crystal & symmetry & system & theory & remark & result & observed \\
\hline
ScPb₂NbO₆ & Amm2, No. 38 & biaxially strained by -1.5% in the (100) plane & DFT (PBE) & doubtful & mean electron effective mass 1.03 electron masses & - \\
SnCuO2 & P4mm & - & DFT (r2SCAN) & doubtful: it includes the strain energy of another functional's geometry & formation energy -0.90 eV per atom & - \\
calcium nitride fluoride (Ca₂NF) & P-3m1, No. 164 & - & GLLB-SC & - & mean electron effective mass 0.46 electron masses & - \\
rubidium cadmium fluoride (RbCdF₃) & Pm-3m, No. 221 & biaxially strained by -0.75% in the (110) plane & WC & - & energy relative to the unstrained cell 0.567 meV/atom; mean in-plane stress, positive in tension -0.720 GPa & - \\
Mn₃PdNi₄ & Cmmm, No. 65 & - & DFT (PBE) & - & net magnetic moment 1.63 μB per atom & - \\
InAl₃N₃As & P3m1, No. 156 & biaxially strained by +3% in the (0001) plane & LAK & - & density of states within about 0.2 eV of the Fermi level 0.087 states/eV per atom & - \\
zinc-blende ZnS & - & - & DFT (PBE) & - & volume 20.2 Å³ per atom & volume = 19.78 Å³/atom (diffraction) \\
LaMnSi₂ & Cmcm, No. 63 & biaxially strained by -2% in the (100) plane & AM05 & - & net magnetic moment 0.43 μB per atom & unstrained LaMnSi2 (Cmcm): saturation moment per atom = 0.45 μB (powder, 4.2 K, magnetisation extrapolated to infinite field) \\
zinc silicate-II & - & - & DFT (PBEsol) & - & volume 11.2 Å³ per atom & Zn2SiO4 (R-3): volume = 12.46 Å³/atom (diffraction) \\
Cr & Fm-3m & - & DFT (PBEsol) & - & volume 11.5 Å³ per atom & volume = 12.46 Å³/atom (diffraction) \\
1T-SnSe2 & P-3m1 & +3.6% shear strain between [1-100] and [0001] & r2SCAN+D3(BJ) & - & calculated smallest direct gap 1.470 eV & unstrained SnSe2 (CdI2 type (C6), P-3m1): smallest direct gap = 1.62 eV (direct transition, optical absorption) \\
HfTi3O8 & C222 & -2% biaxial strain in the (001) plane & hybrid DFT (HSE06) & - & calculated band gap 3.68 eV & - \\
MgCd₂ZnTe₄ & Cm, No. 8 & - & PBE0@PBE & - & calculated smallest direct gap 2.430 eV & - \\
In₂BrI & Cm, No. 8 & biaxially strained by +2% in the (001) plane & HSE06@PBE & doubtful: the k-points may have missed a band edge, or a crossing of bands & calculated smallest direct gap 1.048 eV & - \\
Al₄As₃Sb & Cm, No. 8 & - & RPBE+D3 & - & calculated smallest direct gap 1.021 eV & - \\
Ni9Zn7Sb8 & Fm-3m & - & DFT (PBE) & - & net magnetic moment 0.00 μB per atom & - \\
rutile GeO2 & P42/mnm & +1% biaxial strain in the (100) plane & MACE-MPA-0 (machine-learned potential) & - & energy relative to the unstrained cell 2.273 meV/atom; mean in-plane stress, positive in tension 3.741 GPa & - \\
BiSbSeTe₂ & - & isolated sheet, in-plane εxx = εyy = +2% & HSEsol & doubtful & ionization potential 5.86 eV & - \\
RuPd₂Co₃Si₃ & Amm2, No. 38 & - & DFT (PBEsol) & - & density of states within about 0.2 eV of the Fermi level 0.878 states/eV per atom; spin polarisation near the Fermi level -30.19 %; largest spin moment on one atom 0.789 μB & - \\
PtCoNi₂Si₈ & Cm, No. 8 & - & SevenNet-0 (machine-learned potential) & - & volume 13.9 Å³ per atom & - \\
Fe₅B₂Si & I4/mcm, No. 140 & -0.75% [001] uniaxial strain & DFT (PBE) & - & calculated band gap 0.00 eV & unstrained Fe5B2Si (I4/mcm): band gap = 0 eV (metallic, no gap) \\
WSSe & - & sheet, -0.75% uniaxial strain along a shortest lattice vector & WC & doubtful & electron affinity 3.18 eV & - \\
Na4Fe3NiO8 & R-3m & - & PBE+U & - & largest spin moment on one atom 4.240 μB & - \\
KNaGeF₆ & F-43m, No. 216 & biaxially strained by -1.5% in the (001) plane & HSE06@PBE & - & calculated smallest direct gap 8.111 eV & - \\
SrAu5 & P6/mmm & - & MACE-MPA-0 (machine-learned potential) & - & volume 22.1 Å³ per atom & volume = 21.10 Å³/atom (diffraction) \\
YPd₃N₂I₂ & Cc, No. 9 & -4.5% (001) biaxial strain, out-of-plane dimension fixed & vdW-DF-C09 & - & density of states within about 0.4 eV of the Fermi level 0.449 states/eV per atom & - \\
Al2TeS & R-3m & - & DFT (PBEsol) & - & formation energy -0.34 eV per atom & - \\
GaAlO₃ & Cm, No. 8 & - & DFT (LDA) & - & formation energy -2.85 eV per atom & - \\
ScAlN₂ & R-3m, No. 166 & biaxially strained by +3.6% in the (10-10) plane & DFT (PBE) & - & calculated smallest direct gap 1.354 eV & - \\
PtAu & Fd-3m, No. 227 & - & DFT (PBE) & - & density of states within about 0.4 eV of the Fermi level 0.625 states/eV per atom & - \\
rhombohedral chromium(III) sulfide & - & - & HSE03 & - & net magnetic moment 0.00 μB per atom & - \\
NaLaAg2Zn2 & Cm & +0.8% uniaxial strain along [010] & PET-MAD-S 1.6 (machine-learned potential) & - & volume 21.7 Å³ per atom & - \\